When SnGeSb4Te8 in Cm, no. 8 (-1% uniaxial strain parallel to [001]) is calculated with PBE, the longest distance from Sn to its first shell of neighbours is 3.530 Å and the mean transverse strain is 0.123 %.
As measured, Co (Fm-3m) has a volume of 11.13 Å³/atom (diffraction). When cobalt in Fd-3m, no. 227 is calculated with SevenNet-l3i5 (machine-learned potential), the volume is 11 Å³/atom.